{"compound": "face-centered cubic La", "method": "DFT (PBEsol)", "cell volume per atom [Å^3/atom]": 33, "expt.": "volume = 37.03 Å³/atom (diffraction)"}
{"compound": "Bi4Cu3Mg3", "space_group": "P-43m", "method": "PET-OMAD-S (machine-learned potential)", "cell volume per atom [Å^3/atom]": 26}
{"compound": "STeW", "space_group": "P-6m2", "method": "PBE+D3(BJ)", "cell volume per atom [Å^3/atom]": 21}
{"compound": "Al3LuO6", "space_group": "R3", "method": "MACE-MPA-0 (machine-learned potential)", "cell volume per atom [Å^3/atom]": 10}
{"compound": "CoCuPt", "space_group": "P3m1", "system": "-1.6% biaxial strain in the (0001) plane", "method": "EAM (force field)", "cell volume per atom [Å^3/atom]": 12}
{"compound": "MoN", "space_group": "C2/m", "method": "rev-vdW-DF2", "cell volume per atom [Å^3/atom]": 12, "expt.": "MoN (P63mc): volume = 10.01 Å³/atom (diffraction)"}
{"compound": "Ba2ZrTiO6", "space_group": "Pmm2", "system": "at 6 GPa", "method": "rigid-ion Morse (force field)", "remark": "doubtful", "cell volume per atom [Å^3/atom]": 13}
{"compound": "Al2Se3", "space_group": "P61", "method": "DFT (PBEsol)", "cell volume per atom [Å^3/atom]": 24, "expt.": "Al2Se3 (Cc): volume = 24.63 Å³/atom (diffraction)"}
{"compound": "Mg6O7Zn", "space_group": "R-3m", "method": "PW91", "cell volume per atom [Å^3/atom]": 10}
{"compound": "ordered Hf0.5Ti0.5Si2", "space_group": "Amm2", "method": "DFT (PBE)", "cell volume per atom [Å^3/atom]": 15}
{"compound": "ordered HfS0.5Se1.5", "space_group": "P3m1", "method": "DFT-LDA", "cell volume per atom [Å^3/atom]": 23}
{"compound": "Na2O4PbSn", "space_group": "P-6m2", "system": "at 5 GPa", "method": "DFT (PBE)", "cell volume per atom [Å^3/atom]": 15}
{"compound": "MgZnO2", "space_group": "R3m", "system": "-1.5% biaxial strain in the (10-10) plane", "method": "DFT (PBEsol)", "cell volume per atom [Å^3/atom]": 12}
{"compound": "CHfMoN", "space_group": "Pm", "system": "+1% biaxial strain in the (001) plane", "method": "PET-OMat-S (machine-learned potential)", "cell volume per atom [Å^3/atom]": 12}
{"compound": "cubic HfO3Sr", "method": "DFT (PBEsol)", "cell volume per atom [Å^3/atom]": 14}
{"compound": "Ge2O8SiSn", "space_group": "P3", "system": "at 5 GPa", "method": "DFT (PBE)", "cell volume per atom [Å^3/atom]": 17}
{"compound": "GeRu", "space_group": "Pm-3m", "system": "+2.4% uniaxial strain along [001]", "method": "DFT (PBEsol)", "cell volume per atom [Å^3/atom]": 14}
{"compound": "TaTi3Si4", "space_group": "Pmmm", "system": "+1.6% biaxial strain in the (001) plane", "method": "DFT-LDA", "cell volume per atom [Å^3/atom]": 14}
{"compound": "GeIn2O7Si", "space_group": "Cm", "system": "+1.2% biaxial strain in the (001) plane", "method": "DFT (PBE)", "cell volume per atom [Å^3/atom]": 13}
{"compound": "LiFePO4", "space_group": "I-4", "system": "spins alternating (001) planes", "method": "DFT (PBE)", "cell volume per atom [Å^3/atom]": 12, "expt.": "LiFePO4 (Pnma): volume = 10.40 Å³/atom (293 K, diffraction)"}
{"compound": "AlBN2", "space_group": "P3m1", "method": "rev-vdW-DF2", "cell volume per atom [Å^3/atom]": 8}
{"compound": "tetragonal BMo", "system": "+1% uniaxial strain along [100]", "method": "PET-MAD-S 1.6 (machine-learned potential)", "cell volume per atom [Å^3/atom]": 10, "expt.": "unstrained BMo (I41/amd): volume = 10.23 Å³/atom (diffraction)"}
{"compound": "AlAs3GaIn", "space_group": "P3m1", "method": "DFT-LDA", "cell volume per atom [Å^3/atom]": 24}
{"compound": "PdNiSi", "space_group": "P-62m", "system": "-1% biaxial strain in the (11-20) plane", "method": "DFT (PBE)", "cell volume per atom [Å^3/atom]": 13}